Benchmark for Nd2(C2O4)(HPO3)2·4H2O (P-1)

### Volume
| source | value | notes |
|---|---|---|
| DFT (r2SCAN) | 11.14 Å³/atom | calculated |
| experiment | 11.29 Å³/atom | 296 K, diffraction |